Crystal; Space group; Method; Remark; Cell volume per atom [Å³ per atom]; measured
hexagonal cesium scandium chloride (CsScCl3); P63/mmc, #194; PET-OMat-S (machine-learned potential); -; 30.9; volume = 28.28 Å³/atom (diffraction)
tetragonal In2S2Te; I4/mmm, #139; PET-OMat-S (machine-learned potential); doubtful: it relaxed to a cell whose proportions differ from the given one's by over 8%; 24.6; -